Calculated properties

PET-OMat-S (machine-learned potential) predicts that TaCrN2 in P-6m2 has a mean atomic volume of 9.7 A^3/atom.

DFT (PBEsol) gives AlNO4 in P21 a mean atomic volume of 11.1 A^3/atom.

DFT (PBE) predicts that Pt3Ge in C2/m has a mean atomic volume of 15.8 A^3/atom.

PBE+D3(BJ) predicts that HfTiS4 in P-3m1 has a mean atomic volume of 20.0 A^3/atom.

MEAM (force field) gives PtCu in P4mm a mean atomic volume of 13.5 A^3/atom.

MACE-MPA-0 (machine-learned potential) gives AuCuSn2 in P-3m1 a mean atomic volume of 21.5 A^3/atom.

PET-OMat-S (machine-learned potential) predicts that YAlSi in Cmcm has a mean atomic volume of 19.7 A^3/atom. Measurements on YAlSi (Cmcm) find a volume of 19.57 Å³/atom (diffraction).

PET-OMat-S (machine-learned potential) gives NiPdGeSi in Pm a mean atomic volume of 14.4 A^3/atom.

DFT (PBE) gives NbAsO5 in P4/nmm a mean atomic volume of 13.6 A^3/atom.

PBE+D3(BJ) gives W2S3Se in Cm a mean atomic volume of 18.0 A^3/atom.

r2SCAN meta-GGA gives alpha-quartz GeO2 in P3221 a mean atomic volume of 13.6 A^3/atom. In the lab, GeO2 (P3221) shows a volume of 13.54 Å³/atom (298 K, diffraction).

DFT (PBE) gives Fe2PtNi9 in P-3m1 a mean atomic volume of 11.5 A^3/atom.

PET-MAD-S 1.6 (machine-learned potential) predicts that CdHgMgZnSe4 in Aem2 has a mean atomic volume of 26.8 A^3/atom.

DFT (PBE) gives InGaAs2 in P3m1 a mean atomic volume of 26.6 A^3/atom.

DFT-LDA gives HfW2CrN2 in P4mm a mean atomic volume of 11.5 A^3/atom.

PET-OMAD-S (machine-learned potential) predicts that Sc3AlN4 in C2/m has a mean atomic volume of 10.5 A^3/atom.

Tersoff (force field) gives CSi3 in R3m a mean atomic volume of 14.5 A^3/atom.

PBE+D3(BJ) predicts that SnGeSe4 in I-4 has a mean atomic volume of 28.4 A^3/atom.

DFT (PBEsol) predicts that HfSn3Si2Ge2O16 in Pmm2 has a mean atomic volume of 10.4 A^3/atom.

MACE-MPA-0+D3(BJ) (machine-learned potential) gives LiBi8InTe14 in P2/m a mean atomic volume of 32.6 A^3/atom.

PET-OMAD-S (machine-learned potential) predicts that ScYAlN3 in P3m1 has a mean atomic volume of 11.2 A^3/atom.

DFT (PBE) predicts that rhombohedral potassium niobium oxide in R3m has a mean atomic volume of 13.4 A^3/atom. Measurements on KNbO3 (P4mm) find a volume of 12.98 Å³/atom (diffraction).

PET-OMAD-S (machine-learned potential) gives Ga4N3As in Cm a mean atomic volume of 13.8 A^3/atom.

CHGNet 0.3.0 (machine-learned potential) gives NbRu2Al in P4/mmm a mean atomic volume of 14.8 A^3/atom. Experiment gives NbRu2Al (Fm-3m) a volume of 14.43 Å³/atom (diffraction).